With RPBE, we obtain for a (0001) film of cobalt metal (about 8 Å thick) a total magnetic moment per atom of 1.71 μB/atom. Calculations on FeCoPtNi (R3m) with DFT (PBEsol) yield a total magnetic moment per atom of 1.39 μB/atom. Experimentally, FeCoPtNi (alloy, Fm-3m) has a saturation moment per atom of 1.452 μB (50 K, isothermal magnetization). With DFT (PBEsol), we obtain for the (100) surface plane of tetragonal MnCuKS2 (I-4m2, #119) (5.8 Å film) a total magnetic moment per atom of 0.87 μB/atom. With DFT-LDA, we obtain for the (0001) surface plane of rhombohedral Ni2Fe3 (R-3m, #166) (12.3 Å film) a total magnetic moment per atom of 1.92 μB/atom. Calculations on the (100) surface of RhCuF8 (Imm2) (6.2 Å film) with DFT-LDA yield a total magnetic moment per atom of 0.18 μB/atom. With vdW-DF-C09, we obtain for a sheet of rhombohedral AlGaMnSe4 (R3m, #160) (1 layer) a total magnetic moment per atom of 0.62 μB/atom. With DFT-LDA, we obtain for cubic Ir3Ni (Pm-3m, #221) a total magnetic moment per atom of 0.31 μB/atom. With DFT (PBE), we obtain for orthorhombic Cu3Co (Cmcm, #63) a total magnetic moment per atom of 0.40 μB/atom. With RPBE, we obtain for the (10-10) surface plane of D019 Co3Mo (13.3 Å film) a total magnetic moment per atom of 0.36 μB/atom. Calculations on a (001) film of PtCo (about 9 Å thick ({311} on the underlying cubic axes), with Ir for the outermost Pt) with DFT-LDA yield a total magnetic moment per atom of 1.07 μB/atom. With DFT (PBEsol), we obtain for the (11-20) surface plane of trigonal NiPdCo (P3m1, #156) (6.5 Å film) a total magnetic moment per atom of 0.99 μB/atom. Calculations on the (11-20) surface plane of rhombohedral ordered MnS0.5Te0.5 (R3m, #160) (4.2 Å film) with DFT (PBEsol) yield a total magnetic moment per atom of 2.49 μB/atom. With DFT (PBE), we obtain for a (110) film of FeRu (about 8 Å thick) a total magnetic moment per atom of 1.47 μB/atom. With HSEsol, we obtain for monoclinic VHfTi2O8 (Pm, #6) a total magnetic moment per atom of 0.08 μB/atom. Calculations on orthorhombic Al2CrMnO4Cl4 (Fmm2, #42) with r²SCAN+rVV10 yield a total magnetic moment per atom of 0.58 μB/atom. With vdW-DF-cx, we obtain for SrCo2As2 (I4/mmm) a total magnetic moment per atom of 0.19 μB/atom.